First-principles data

Compound	Space group	Case	Theory	Remark	Result	lab value
Mg3Bi2O	Cmcm	-	r2SCAN+rVV10	-	volumetric mass density 6.53 g/cm^3; E_compound − E_competing phases 152 meV per atom; cohesive energy 3.26 eV atom⁻¹; D(EF) 0.16 per eV per atom	-
SrPd3Bi2	C2/m	-	r²SCAN	-	ΔHf -0.5 eV atom⁻¹	-
Na2ZrGe2O7	P-1	-	r²SCAN	-	ΔHf -2.4 eV atom⁻¹	-
NbV3O10	P-4m2	-	r2SCAN+rVV10	-	magnetization M 0.0 Bohr magnetons per atom	-
ZnBeSi2N4	I-4	interstitial O	the study of a defect (r2SCAN, against HSE06's band edges)	-	defect formation enthalpy at mid-gap EF under the growth conditions most favourable to the defect 6.20 eV; energy to form the interstitial from its elemental reservoir at a mid-gap Fermi level 2.16 eV	-
Gd24YGa7O48	Cm	-	r²SCAN	the magnetic order is undecided	magnetization M 0.0 Bohr magnetons per atom	-
Ti3NbAl2	P-3m1	(11-20)-oriented surface	the study of adsorption in HSE06 (starting from r2SCAN's structures)	-	OH adsorption energy (HSE06) -2.61 eV; HSE06-calculated chlorine adsorption energy ΔE_Cl -2.85 eV; ΔE_ads(Cl) − ΔE_ads(OH) (HSE06) -0.24 eV	-
Ti2N	Cmcm	(023)-oriented surface	GGA-PBEsol	-	work function φ 3.7 eV	-
Sr7Ti6Ir2MoO24	P1	-	r²SCAN	-	ΔHf -2.9 eV atom⁻¹	-
Si53B	F-43m	-	HSE	-	ΔHf 0.0 eV atom⁻¹	-
SnV2O7	Pa-3	-	r²SCAN	-	volume per atom 17 Å3/atom	-
CdAs2O6	P-31m	-	r²SCAN	-	elongation of the Wulff polyhedron 1; flatness of the Wulff polyhedron 1.27; mean surface energy of the equilibrium morphology 0.93 J m-2; energy of formation of a 5 nm nanocrystal -1.324 eV atom⁻¹; Wulff shape sphericity Ψ 0.92; area fraction of {0001} facets in the Wulff shape 0.1 %	-
Ag2CdSnSe3S	Cm	-	r2SCAN+rVV10	-	volumetric mass density 5.57 g/cm^3; E_compound − E_competing phases 17 meV per atom; cohesive energy 3.17 eV atom⁻¹	-
L12 MgAg3	Pm-3m	(110) surface	r²SCAN	-	work function φ 4.1 eV	-
Bi3FeO6	Cmc21	-	r²SCAN	-	largest site-resolved magnetic moment 3.59 Bohr magnetons; magnetization 0.00 T; ferromagnetic stabilization energy relative to the lowest competing magnetic order -6 meV per magnetic atom	-
LaMgAuP2	P3m1	-	r²SCAN	-	volumetric mass density 6.44 g/cm^3; E_compound − E_competing phases -13 meV per atom; cohesive energy 4.24 eV atom⁻¹	-
Sc2GeO5	C2/c	-	HSE	-	calculated lowest direct bandgap 6.21 eV; calculated Eg (with SOC) 6.21 eV; volumetric mass density 3.98 g/cm^3; E_compound − E_competing phases -18 meV per atom	-
Hf3Cu2Ge3	Cmcm	(130) surface	RPBE	-	ΔE_ads of undissociated N2 at the RPBE level -1.59 eV	-
LiAgGa2S4	I-4	neutral Ag monovacancy	r2SCAN+rVV10	-	vacancy-induced change in total magnetic moment 0.00 Bohr magnetons	-
Lu16Cu15MoO48	P-1	-	r2SCAN+U	-	volumetric mass density 8.78 g/cm^3; E_compound − E_competing phases 83 meV per atom; D(EF) 0.04 per eV per atom	-
RhSb	Pnma	-	r²SCAN	-	majority-minus-minority spin polarisation of the current 0.00 %; minimum directional plasma frequency 3.35 eV; maximum plasma frequency over all directions 3.84 eV; electron mean free path–resistivity product λρ_0 21.2 10⁻¹⁶ Ω m²; minimum ρλ over the transport axes 19.0 10⁻¹⁶ Ω m²; highest ρλ among the transport axes 22.8 10⁻¹⁶ Ω m²	-
Ag4Sn	P21/m	-	r2SCAN+rVV10	-	mean surface energy of the equilibrium morphology 1.041 J m-2; area fraction of the dominant facet family in the Wulff shape 15 %; flatness of the Wulff polyhedron 1.04; elongation of the Wulff polyhedron 1.05; Wulff shape sphericity Ψ 0.95; energy of formation of a 5 nm nanocrystal 0.149 eV atom⁻¹	-
Tb3AlC	Pm-3m	(310) surface	r²SCAN	-	specific surface energy 1.3 J m-2	-
Yb5Si3	P63/mcm	-	r²SCAN	-	ΔHf -0.6 eV atom⁻¹	formation enthalpy = -386.4 kJ/mol (298 K, Knudsen effusion mass spectrometry and weight loss)
Gd2Co2AlC	Immm	(001)-oriented surface	r²SCAN	on (001), next to Al, Co and Gd	activation barrier Ea for N2(ads) dissociation calculated with the r2SCAN functional 1.27 eV; N2 dissociation barrier starting from the gas-phase molecule at the r2SCAN level 0.15 eV; dissociative chemisorption energy of N2 with fragments on neighbouring sites at the r²SCAN level -1.28 eV; r2SCAN saddle-point energy for N2 dissociation 0.155 eV	-
Sr2V5O9	P4/mmm	-	r²SCAN	-	elastic shear modulus 114 GPa; tensile modulus 284 GPa	-
NiGeTeO6	P-31c	-	HSE	-	calculated lowest direct bandgap 4.65 eV; volumetric mass density 6.19 g/cm^3; E_compound − E_competing phases 13 meV per atom	-
V5S8	C2/m	-	r2SCAN+rVV10	-	elastic shear modulus 54 GPa; tensile modulus 130 GPa	-
Hg3BeTe4	P-43m	-	r2SCAN+rVV10	-	ΔHf -0.2 eV atom⁻¹	-
YZnAsO	P4/nmm	-	r²SCAN	-	volume per atom 17 Å3/atom	-
Ba2InSe4	P21/c	-	r2SCAN+rVV10	-	volume per atom 32 Å3/atom	-
MoIr5	Cmmm	(131)-oriented surface	RPA, on RPBE's structures	-	RPA adsorption energy of CO -1.79 eV	-